According to r²SCAN+rVV10, MgRb2O2 (Ibam, no. 72) has a formation energy of -1.88 eV/atom. According to HSE06, Ge3Sb4O12 (I-43d) has a formation energy of -1.49 eV/atom. At the r²SCAN+rVV10 level, Ni4YK2Ge4 (I4/mmm, no. 139) shows a formation energy of -0.39 eV/atom. According to r2SCAN, SnSO4 (Cmcm) has a formation energy of -1.39 eV/atom. Measurements on SnSO4 (Pnma) find a formation enthalpy of -887 kJ/mol (298.15 K). At the r²SCAN+rVV10 level, SnGe6As2 (P-3m1, no. 164) shows a formation energy of 0.11 eV/atom. At the r²SCANh level, BiAl8Zn8As7S8 (Cm, no. 8) shows a formation energy of -0.78 eV/atom. According to r2SCAN, Hf2Ta4Rh7GeSb5Te (P1) has a formation energy of -0.70 eV/atom. According to r2SCAN, Na23Sb7S31 (C2) has a formation energy of -0.92 eV/atom. According to r2SCAN, Hf7In2N8 (P-6m2, no. 187) has a formation energy of -1.63 eV/atom. At the r2SCAN level, Al2Ga3Y3O12 garnet shows a formation energy of -3.13 eV/atom. At the r2SCAN level, SnCo2Pa (Fm-3m, no. 225) shows a formation energy of -0.22 eV/atom. According to r²SCAN+rVV10, HgSn10As30 (R-3m) has a formation energy of -0.03 eV/atom. At the r²SCAN+rVV10 level, Ba5B18 (P4/mmm, no. 123) shows a formation energy of -0.42 eV/atom. At the LDA level, PdAu10ZnTl6As4P8 (Pm) shows a formation energy of -0.09 eV/atom. According to r2SCAN, GaTaSb (P4/nmm, no. 129) has a formation energy of -0.17 eV/atom. According to r²SCAN+rVV10, Sb2O3 (Pccn, no. 56) has a formation energy of -1.45 eV/atom. As measured, it has a formation enthalpy of -165.4 kcal/mol (orthorhombic). According to r2SCAN, NbNaO3 (Cc, no. 9) has a formation energy of -2.69 eV/atom. Measurements on NbNaO3 (orthorhombic perovskite, Pbcm) find a formation enthalpy of -1299 kJ/mol, or -2.692 eV/atom (powder, 298 K, oxide melt solution calorimetry with thermochemical cycle). At the r2SCAN level, Hf3Y2Te2 (I4/mmm, no. 139) shows a formation energy of -0.81 eV/atom. According to r2SCAN, NbNaN2 (P3121, no. 152) has a formation energy of -0.91 eV/atom. At the r2SCAN level, CdB6O10 (P213) shows a formation energy of -2.39 eV/atom. According to r2SCAN, BaCuAl4Si2 (R-3m) has a formation energy of -0.28 eV/atom. At the HSEsol level, Sn14Al27AgTe14 (P1, no. 1) shows a formation energy of -0.15 eV/atom. According to r2SCAN, Hf5Ca3C5O3 (P4/nmm, no. 129) has a formation energy of -1.85 eV/atom. At the HSE06 level, Sr2VSbO6 (Pna21) shows a formation energy of -2.56 eV/atom.